Computed values

## Ta₂O₅ (No. 47)
r²SCAN results
calculated band-gap energy: 0.64 eV
experimental value: Ta2O5 (phase not stated): band gap 3.9 eV

## TlAg₃Te₂ (No. 12)
GGA-PBE results
calculated band-gap energy: 0.17 eV

## Nowotny–Juza LiZnAs
HSE results
calculated band-gap energy: 1.60 eV
experimental value: band gap 1.51 eV (300 K, optical absorption edge)

## Si₁₆Sb₈As₃₀Te₉ (No. 147)
HSE results
calculated band-gap energy: 0.59 eV

## La₆OsI₁₀ (No. 2)
HSE results
calculated band-gap energy: 0.70 eV

## InIr3S5 (Pmn21)
HSE results
calculated band-gap energy: 0.49 eV

## SrYbO2 (R-3m)
HSE results
calculated band-gap energy: 0.76 eV

## CaMg(CO3)2 (R32)
HSE results
calculated band-gap energy: 7.03 eV

## TaNb₂Au₂ (No. 139), without spin polarization
r²SCAN results
calculated band-gap energy: 0.00 eV

## Tl3MnI5 (I4/mcm)
r2SCAN+U results
calculated band-gap energy: 2.88 eV

## RbClO4 (Pnma)
DD-r2SCANH with spin-orbit coupling results
calculated band-gap energy: 11.15 eV

## LiSbS2 (Cc)
HSE results
calculated band-gap energy: 0.42 eV

## Sr₃Pt₁₇Au₅ (No. 160)
r²SCAN results
calculated band-gap energy: 0.00 eV

## Ca4Al5B11O28 (P2)
DD-r2SCANH results
calculated band-gap energy: 8.78 eV

## ZnTaO₃F (No. 4)
G0W0 with spin-orbit coupling results
calculated band-gap energy: 5.76 eV

## KZnAs (No. 194)
HSEsol results
calculated band-gap energy: 1.14 eV

## NaAg(CN)₂ (No. 15)
HSE results
calculated band-gap energy: 4.07 eV

## Mn₂N (No. 123)
r²SCAN results
calculated band-gap energy: 0.00 eV

## HgS (No. 15)
HSE results
calculated band-gap energy: 2.34 eV
experimental value: HgS (phase not stated): band gap 2.0 eV (pigment vermilion)

## CuFeS₂ (No. 111)
r²SCAN results
calculated band-gap energy: 0.61 eV
experimental value: CuFeS2 (chalcopyrite, I-42d): band gap 0.53 eV (298 K)

## Y4MgO4Se3 (R-3m)
HSE results
calculated band-gap energy: 3.23 eV

## BaAlBO₄ (No. 173)
G0W0 with spin-orbit coupling results
calculated band-gap energy: 7.33 eV

## β-MnO₂ (No. 136)
HSE results
calculated band-gap energy: 2.21 eV
experimental value: band gap 0.26 eV (powder)

## UO3 (Pm-3m)
r2SCAN+U results
calculated band-gap energy: 2.13 eV
experimental value: band gap 2.17 eV (experimental value quoted from Idriss)

## ZnTe (No. 216)
HSE results
calculated band-gap energy: 2.24 eV
experimental value: band gap 2.26 eV

## Co8Si (I4/mmm)
r²SCAN results
calculated band-gap energy: 0.00 eV

## PbSc₂S₄ (No. 62)
DD-r2SCANH with spin-orbit coupling results
calculated band-gap energy: 2.35 eV

## Rb₄Na₂Pd₃H₆ (No. 12)
r²SCAN results
calculated band-gap energy: 0.77 eV

## KBa₄Bi₃O (No. 140)
HSE06 with spin-orbit coupling results
calculated band-gap energy: 1.09 eV

## LaHfN₃ (No. 59)
HSE results
calculated band-gap energy: 1.35 eV

## Mn₃IrC (No. 221)
r²SCAN results
calculated band-gap energy: 0.00 eV

## Rb₂SnAs₂S₆ (No. 147)
HSEsol results
calculated band-gap energy: 1.91 eV